Formula & Symmetry & Case & Theory & Remark & Result & measured \\
\hline
cubic diamond (C) & - & - & GW (G₀W₀@PBE) & - & calculated lowest direct bandgap 7.376 eV & smallest direct gap = 7.3 eV (ultraviolet reflectance with Kramers-Kronig analysis) \\
Mo4N3 & I4/mmm & - & GGA-PBEsol & - & mean atomic volume 10.7 A^3/atom & - \\
TaN & I41md & -1% biaxial strain in the (001) plane & r²SCAN & - & unit-cell parameter a 2.877 angstrom; c lattice constant 10.30 angstrom; calculated density 15.19 g/cm3; nearest-neighbor distance averaged over all atoms 2.201 angstrom; minimum distance from N to its nearest neighbors 2.201 angstrom; distance from N to its farthest first-shell neighbor 2.253 angstrom & unstrained TaN (phase not stated): density = 14.1 g/cm³ (X-ray density) \\
orthorhombic Ba$_2$LaCu$_3$O$_7$ & - & -1.5% (001) biaxial strain & GGA-PBE & - & mean atomic volume 14.1 A^3/atom & - \\
Zr$_2$Pt$_2$S$_4$Te$_3$Se & - & 2D slab & HSE03 & - & calculated VBM–CBM gap 0.00 eV & - \\
SnSi3 & P3m1 & +1.5% shear strain between [11-20] and [0001] & GGA-PBEsol & - & N(E) within ~0.4 eV of E$_F$ 0.176 states/eV per atom; energy difference ΔE with respect to the unstrained lattice 0.548 meV/atom; shear stress 0.499 GPa & - \\
PtNiSi & F$\bar{4}$3m, No. 216 & at 2.5 GPa & DFT-LDA & - & min. optical phonon freq. at Γ (imag. as negative) 205.8 1/cm & - \\
BiScO$_3$ & R3c, No. 161 & - & PET-MAD-S 1.6 (machine-learned potential) & - & mean atomic volume 13.7 A^3/atom & BiScO3 (C2): volume = 13.73 Å³/atom (diffraction) \\
VSe$_2$ & - & 2D slab & WC & doubtful & N(E) within ~0.2 eV of E$_F$ 0.707 states/eV per atom; maximum atom-resolved spin moment 0.256 μB & - \\
AlSb & F-43m & - & GW (G₀W₀@PBEsol) & - & calculated lowest direct bandgap 1.970 eV & smallest direct gap = 2.3 eV \\
ZnCr2O4 & I41/amd & - & PBE+U & - & ΔH$_f$ -2.27 eV/atom & ZnCr2O4 (Fd-3m): formation enthalpy = -1550 kJ/mol (298 K, thermochemical tables) \\
OsSbS & P2$_1$/c, No. 14 & uniaxially strained by +4.5% along [100] & GGA-PBEsol & - & mean atomic volume 18.8 A^3/atom & - \\
Fe$_5$Co$_2$Pd$_2$Ni & Amm2, No. 38 & uniaxially strained by -1% along [100] & GGA-PBEsol & - & magnetic moment 1.85 μB/atom & - \\
ordered SrGa$_{1.5}$Al$_{2.5}$ & P2, No. 3 & at 2 GPa & GGA-PBEsol & - & mean atomic volume 20.7 A^3/atom & - \\
La$_3$Fe$_2$Ga$_7$ & Cmmm, No. 65 & - & GGA-PBE & - & unit-cell parameter a 4.371 angstrom; unit-cell edge length b 26.47 angstrom; c lattice constant 4.401 angstrom & - \\
Sc$_2$In$_2$AlN$_5$ & C2/m, No. 12 & - & r²SCAN & - & ΔH$_f$ -1.06 eV/atom & - \\
ordered SnS$_{0.5}$Te$_{0.5}$ & Pm, No. 6 & +1.5% (010) biaxial strain & GGA-PBEsol & - & energy difference ΔE with respect to the unstrained lattice 2.074 meV/atom; average in-plane normal stress (+ tensile, − compressive) 0.832 GPa & - \\
α-quartz GeO$_2$ & P3$_2$21, No. 154 & - & WC & - & mean atomic volume 13.1 A^3/atom & volume = 13.54 Å³/atom (298 K, diffraction) \\
PtAs2 & C2/c & on the lattice of NiAs2 & HSE & - & calculated lowest direct bandgap 1.133 eV & - \\
PrCrSb$_3$ & Pbcm, No. 57 & - & GGA-PBE & - & mean atomic volume 25.4 A^3/atom & - \\
CsRbMg$_2$Cl$_6$ & P$\bar{6}$m2, No. 187 & -1% (0001) biaxial strain & GGA-PBE & - & energy difference ΔE with respect to the unstrained lattice 0.843 meV/atom; average in-plane normal stress (+ tensile, − compressive) -0.342 GPa & - \\
GeSn$_2$N$_4$ & P2$_1$/m, No. 11 & uniaxially strained by +1.5% along [001] & GGA-PBEsol & - & mean atomic volume 15.2 A^3/atom & - \\
lonsdaleite Si & - & - & GW (G₀W₀@PBE) & - & calculated lowest direct bandgap 1.569 eV & Si (Fd-3m): smallest direct gap = 3.38 eV (298 K, approximate, transition at zone centre, electromodulation reflectance) \\
LiCo2S2O2 & Cm & +2.4% biaxial strain in the (001) plane, other dimensions held & PET-OMat-S (machine-learned potential) & - & energy difference ΔE with respect to the unstrained lattice 8.451 meV/atom; average in-plane normal stress (+ tensile, − compressive) 4.170 GPa & - \\
MgCd2ZnO4 & P3m1 & -4.5% biaxial strain in the (0001) plane & GGA-PBEsol & - & mean atomic volume 13.3 A^3/atom & - \\
willemite-II Si$_3$N$_4$ & I$\bar{4}$3d, No. 220 & - & GGA-PBEsol & - & bulk modulus 261 GPa & Si3N4 (P63/m): bulk modulus = 270 GPa (equation of state) \\
GaBAs$_2$ & R3m, No. 160 & +3% (0001) biaxial strain, out-of-plane dimension fixed & GGA-PBEsol & doubtful & energy difference ΔE with respect to the unstrained lattice 19.97 meV/atom & - \\
BaSr$_2$Ti$_3$O$_9$ & P$\bar{3}$m1, No. 164 & - & DFT-LDA & doubtful: it includes the strain energy of another functional's geometry & ΔH$_f$ -3.54 eV/atom & - \\
TaIrS$_4$ & Pmn2$_1$, No. 31 & -0.8% (001) biaxial strain & PET-MAD-S 1.6+D3(BJ) (machine-learned potential) & - & mean atomic volume 19.2 A^3/atom & - \\
ordered Ta$_{0.25}$Nb$_{0.75}$P & Pmm2, No. 25 & - & PET-MAD-S 1.6 (machine-learned potential) & - & bulk modulus 166 GPa & - \\
Pb$_2$ZrTiO$_6$ & Pmm2, No. 25 & - & WC & - & calculated VBM–CBM gap 2.26 eV & - \\
TiNbS$_4$ & P$\bar{6}$m2, No. 187 & - & PBE+D3(BJ) & - & ΔH$_f$ -1.23 eV/atom & - \\